Computed values

Compound	Symmetry	System	measured	Method	Remark	Result
GaAlN2	P4/mmm	-	Al0.5Ga0.5N (alloy, P63mc): electron mobility 74 cm²/(V s) (film, 4.4e+18 carriers per cm³, n-type, Si-In co-doped)	PBEsol on HSE06 bands + SOC	-	orientation-averaged electron mobility at 300 K 1012 cm2/V·s; μe,ab (300 K) 921.5 cm2/V·s; electron mobility μe in the c direction at 300 K 1194 cm2/V·s; electron mobility (strain-plane average, 300 K) 1058 cm2/V·s; out-of-plane component of the electron mobility μn under in-plane strain (300 K) 921.5 cm2/V·s
rutile SnO2	No. 136	+1.5% shear strain between [100] and [001]	unstrained SnO2 (P42/mnm): electron mobility 240 cm²/(V s) (single crystal, 295 K, Hall mobility, Hall effect)	PBEsol on HSE06 bands + SOC	-	orientation-averaged electron mobility at 300 K 375.4 cm2/V·s
GaRhNbLi	No. 216	-	-	PBEsol on HSE06 bands + SOC	-	orientation-averaged electron mobility at 300 K 508.0 cm2/V·s; 300 K hole mobility μp, avg. over crystal directions 643.4 cm2/V·s
Zn3WN4	I-42m	-	-	PBEsol on HSE06 bands + SOC	-	orientation-averaged electron mobility at 300 K 67.36 cm2/V·s; μe,ab (300 K) 93.76 cm2/V·s; electron mobility μe in the c direction at 300 K 14.56 cm2/V·s; 300 K hole mobility μp, avg. over crystal directions 26.76 cm2/V·s; μh,ab (300 K) 30.00 cm2/V·s; μh along c at 300 K 20.29 cm2/V·s
ZnSiN2	No. 156	-	-	PBEsol on HSE06 bands + SOC	-	orientation-averaged electron mobility at 300 K 500.9 cm2/V·s; μe,ab (300 K) 540.6 cm2/V·s; electron mobility μe in the c direction at 300 K 421.6 cm2/V·s; 300 K hole mobility μp, avg. over crystal directions 30.55 cm2/V·s; μh,ab (300 K) 40.02 cm2/V·s; μh along c at 300 K 11.62 cm2/V·s
Sn2GeSi5	No. 111	-	-	PBEsol on HSE06 bands + SOC	-	orientation-averaged electron mobility at 300 K 18280 cm2/V·s; μe,ab (300 K) 16100 cm2/V·s; electron mobility parallel to the applied stress at 300 K 16100 cm2/V·s; average electron mobility perpendicular to the stress at 300 K 19360 cm2/V·s
InGa3N4	Pmm2	at 16 GPa	-	PBEsol on HSE06 bands + SOC	-	orientation-averaged electron mobility at 300 K 1352 cm2/V·s; 300 K hole mobility μp, avg. over crystal directions 70.47 cm2/V·s
ZnCdS2	No. 115	+0.8% uniaxial strain along [001]	-	PBEsol on HSE06 bands + SOC	-	orientation-averaged electron mobility at 300 K 406.8 cm2/V·s; electron mobility parallel to the applied stress at 300 K 409.9 cm2/V·s; average electron mobility perpendicular to the stress at 300 K 405.3 cm2/V·s; 300 K hole mobility μp, avg. over crystal directions 43.30 cm2/V·s; longitudinal hole mobility μh (along the stress, T = 300 K) 41.14 cm2/V·s; average hole mobility perpendicular to the stress at 300 K 44.38 cm2/V·s
AlGaIn2N4	No. 111	-	-	PBEsol on HSE06 bands + SOC	-	orientation-averaged electron mobility at 300 K 1499 cm2/V·s; μe,ab (300 K) 1537 cm2/V·s; electron mobility μe in the c direction at 300 K 1424 cm2/V·s; electron mobility (strain-plane average, 300 K) 1537 cm2/V·s; out-of-plane component of the electron mobility μn under in-plane strain (300 K) 1424 cm2/V·s; 300 K hole mobility μp, avg. over crystal directions 64.21 cm2/V·s
beta-Mg2Si	-	+1.5% shear strain between [001] and [110]	unstrained Mg2Si (Fm-3m): electron mobility 400 cm²/(V s) (298 K), hole mobility 65 cm²/(V s) (300 K, Hall mobility)	PBEsol on HSE06 bands + SOC	-	orientation-averaged electron mobility at 300 K 525.4 cm2/V·s; 300 K hole mobility μp, avg. over crystal directions 200.3 cm2/V·s
InN	-	-4.5% biaxial strain in the (10-10) plane	unstrained InN (P63mc): electron mobility 3100 cm²/(V s) (300 K, Hall mobility, relatively pure samples); unstrained InN (wurtzite, P63mc): hole mobility 30 cm²/(V s) (300 K)	PBEsol on HSE06 bands + SOC	-	orientation-averaged electron mobility at 300 K 3259 cm2/V·s; electron mobility (strain-plane average, 300 K) 3074 cm2/V·s; out-of-plane component of the electron mobility μn under in-plane strain (300 K) 3630 cm2/V·s; 300 K hole mobility μp, avg. over crystal directions 110.6 cm2/V·s; mean in-plane hole mobility at 300 K (plane of strain) 140.8 cm2/V·s; out-of-plane hole mobility at 300 K (normal to the strain plane) 50.08 cm2/V·s
HfZnN2	No. 156	at 10 GPa	-	PBEsol on HSE06 bands + SOC	-	orientation-averaged electron mobility at 300 K 22.21 cm2/V·s; μe,ab (300 K) 28.48 cm2/V·s; electron mobility μe in the c direction at 300 K 9.684 cm2/V·s; 300 K hole mobility μp, avg. over crystal directions 148.4 cm2/V·s; μh,ab (300 K) 183.3 cm2/V·s; μh along c at 300 K 78.74 cm2/V·s
CdMgSeTe	No. 160	at 1 GPa	-	PBEsol on HSE06 bands + SOC	doubtful	orientation-averaged electron mobility at 300 K 472.1 cm2/V·s; μe,ab (300 K) 464.2 cm2/V·s
Al2CO	No. 166	-	-	PBEsol on HSE06 bands + SOC	-	orientation-averaged electron mobility at 300 K 494.9 cm2/V·s; μe,ab (300 K) 371.7 cm2/V·s; electron mobility μe in the c direction at 300 K 741.5 cm2/V·s; 300 K hole mobility μp, avg. over crystal directions 33.67 cm2/V·s; μh,ab (300 K) 50.49 cm2/V·s; μh along c at 300 K 0.025 cm2/V·s
HfGeO4	Cmmm	+1% biaxial strain in the (001) plane	-	PBEsol on HSE06 bands + SOC	-	orientation-averaged electron mobility at 300 K 208.7 cm2/V·s; electron mobility (strain-plane average, 300 K) 174.3 cm2/V·s; out-of-plane component of the electron mobility μn under in-plane strain (300 K) 277.5 cm2/V·s
Ge5Si	No. 156	+1.6% uniaxial strain along [0001]	-	PBEsol on HSE06 bands + SOC	doubtful	orientation-averaged electron mobility at 300 K 3157 cm2/V·s; electron mobility parallel to the applied stress at 300 K 4094 cm2/V·s; average electron mobility perpendicular to the stress at 300 K 2689 cm2/V·s; 300 K hole mobility μp, avg. over crystal directions 5341 cm2/V·s; longitudinal hole mobility μh (along the stress, T = 300 K) 1215 cm2/V·s; average hole mobility perpendicular to the stress at 300 K 7404 cm2/V·s